First-principles data

When YCoRu$_2$C (yttrium cobalt ruthenium carbide) [P4/mmm] is calculated with r²SCAN, the σ$_{abs}$/V for a small spherical nanoparticle in water at λ = 400–700 nm is 11 μm²/μm³ and the σ$_{abs}$/V for a small spherical nanoparticle in water at λ = 700–1350 nm is 4.8 μm²/μm³.
We ran r²SCAN on CaNiGa2 [Cmcm] and found that its modulus of rigidity is 38.6 GPa, its modulus of elasticity is 97.1 GPa, its transverse contraction ratio is 0.26, its volumetric mass density is 5.50 g/cm3, its B is 63.2 GPa and its elastic anisotropy index Aᵁ is 0.68.
We ran HSE on dicesium trisulfide [Cmc2$_1$] and found that its computed E$_g$ (direct) is 2.48 eV and its computed electronic band gap E$_g$ with SOC included is 2.41 eV.
When ScCu4Zn2Al [R-3m] is calculated with r²SCAN, the d$_{NN}$(Cu–Al) is 2.45 Å, the d$_{NN}$(Cu–Zn) is 2.52 Å and the d$_{NN}$(Sc–Cu) is 2.67 Å.
We ran r²SCAN on the Au-Zn-In compound Au$_2$Zn$_8$In [C2/m] and found that its Zn–Zn nearest-neighbor distance is 2.44 Å, its d$_{NN}$(Au–Zn) is 2.55 Å and its d$_{NN}$(Zn–In) is 2.78 Å.
We ran r²SCAN on the Au-Ga-Sn compound Au$_2$Ga$_2$Sn [P6$_3$/mmc] and found that its modulus of rigidity is 26.1 GPa, its modulus of elasticity is 71.2 GPa, its transverse contraction ratio is 0.36, its volumetric mass density is 10.6 g/cm3, its B is 87.4 GPa and its elastic anisotropy index Aᵁ is 0.80.
When ZnAlPS [R3m] is calculated with r2SCAN shifted to the HSE06 gap, the static refractive index n(0) is 2.48, the high-frequency dielectric constant is 6.16, the index of refraction at 589 nm is 2.61, the birefringence Δn at long wavelengths is 0.005, the refractive-index anisotropy at 589 nm is 0.006 and the Abbe number is 16.
Measurements on RbCd(NO2)3 (R3) find a volume of 14.11 Å³/atom (diffraction). When RbCd(NO2)3 [R3] is calculated with r²SCAN, the cell volume per atom is 14.0 Å^3/atom.